VBeF4 [Cmcm, #63] by HSE06, on the structure from r2SCAN+rVV10, of the electrons alone, at long wavelengths → optical anisotropy Δn 0.030, optical index n 1.461
GeTe [Pnma, #62] by r2SCAN+D4 → lattice thermal conductivity along the a axis at 300 K from the Boltzmann transport equation with r2SCAN 0.87 W m-1 K-1, κ_lat,b (300 K, BTE, r2SCAN) 5.97 W m-1 K-1, lattice contribution to the c-axis thermal conductivity at 300 K from Boltzmann transport theory at the r2SCAN level 2.20 W m-1 K-1, four-phonon contribution to the total scattering rate of heat-carrying phonons at 300 K (BTE, r2SCAN) 19.9 %, phonon mean free path at 50% cumulative lattice thermal conductivity at 300 K (BTE, r2SCAN) 20.4 nm, isotopically pure average lattice thermal conductivity at 300 K (r2SCAN, BTE) 3.14 W m-1 K-1; vs lab value: GeTe (R3m): thermal conductivity = 1.75 W/(m K) (polycrystal, 295 K, less the electrons' part, laser flash), thermal conductivity = 5.9 W/(m K)
MoK3O4 [P-1, #2] by r2SCAN+U → cell volume per atom 17 Å3/atom
Sn2Ag2Te3(01-18) [R-3m, #166] by r2SCAN+rVV10 → surface energy per unit area 0.4 J m-2